hexagonal WO3 (P6/mmm): calculated and measured properties

Lattice constant c
- lab: 3.899 Å (powder, diffraction)
- calculated, PBEsol: 3.808 Å
- calculated, PBE: 3.827 Å
- calculated, HSE06: 3.79 Å
- calculated, LDA: 3.791 Å
- calculated, r2SCAN: 3.797 Å

Volume
- lab: 14.99 Å³/atom (diffraction)
- calculated, SevenNet-l3i5 (machine-learned potential): 15.7 Å³/atom
- calculated, CHGNet 0.3.0 (machine-learned potential): 15.71 Å³/atom
- calculated, revPBE: 15.53 Å³/atom
- calculated, PBEsol: 14.99 Å³/atom
- calculated, HSE12s+SOC: 14.55 Å³/atom
- calculated, PET-MAD-S 1.6 (machine-learned potential): 14.91 Å³/atom
- calculated, r2SCAN: 14.93 Å³/atom
- calculated, MACE-MPA-0 (machine-learned potential): 15.7 Å³/atom
- calculated, HSE06: 14.77 Å³/atom
- calculated, LDA: 14.79 Å³/atom
- calculated, PBE: 15.3 Å³/atom
- calculated, WC: 15.03 Å³/atom
- calculated, PBE+U: 15.39 Å³/atom
- calculated, PET-OMat-S (machine-learned potential): 15.65 Å³/atom

Lattice constant a
- lab: 7.298 Å (diffraction)
- calculated, r2SCAN: 7.381 Å
- calculated, LDA: 7.376 Å
- calculated, PBEsol: 7.403 Å
- calculated, PBE: 7.444 Å
- calculated, HSE06: 7.37 Å